Simulation summary

Si₂TiZr in Pmn2₁ by GGA-PBE → average DOS within approximately ±0.2 eV of the Fermi level 0.301 states/eV per atom
AgLaO2 in P63/mmc by DFT-LDA → theoretical direct gap E_g,dir 2.964 eV
InN₄Sc₂Y in P4mm by GGA-PBE → B_0 167 GPa
As₄Mg₂SiSn in C2 by MACE-MPA-0 (machine-learned potential) → lowest zone-center optical phonon frequency (negative if imaginary) 49.52 cm-1
Ba₂FeO₆Ta in P4/mmm, spins ferromagnetic by GGA-PBE → lattice parameter a 4.035 Å, c-axis lattice parameter 8.536 Å, density 7.258 g/cm3, mean nearest-neighbour (NN) spacing 2.164 Å
CoCu in R-3m by MACE-MPA-0 (machine-learned potential) → C44 61.85 GPa, Poisson's ratio (Voigt–Reuss–Hill average) 0.308, longitudinal sound velocity v_l (polycrystalline) 5.591 km s⁻¹, transverse acoustic velocity v_T in polycrystalline form 2.944 km s⁻¹, Debye temperature from elastic constants 434.8 K
GeSe, sheet, +0.5% biaxial strain in its plane by r²SCAN → ionisation energy 4.28 eV
K2NiF4-type O₄Sr₂Ti, +2% biaxial strain in the (110) plane by GGA-PBEsol (remark: doubtful) → directionally averaged hole effective mass (harmonic mean) 1.523 m_0
BaCd₂P₂ in P-3m1, +0.8% biaxial strain in the (0001) plane by PET-OMat-S (machine-learned potential) → elastic strain energy 1.049 meV per atom, ⟨σ_∥⟩ (tension positive) 0.785 GPa
Ba₃Hf₂O₉Ta in P4/mmm by MACE-MPA-0 (machine-learned potential) → G_H 88.49 GPa, VRH-averaged elastic modulus E 223.9 GPa, C11 299.4 GPa, C12 88.48 GPa, C13 89.31 GPa, C33 296.2 GPa
CuIr3Ni2 in P3m1 by r²SCAN → net magnetization 0.32 μB per atom
Cu3Au-type TiZn₃ by GGA-PBEsol → atomic volume 14.4 Å^3/atom [expt.: volume = 15.20 Å³/atom (diffraction)]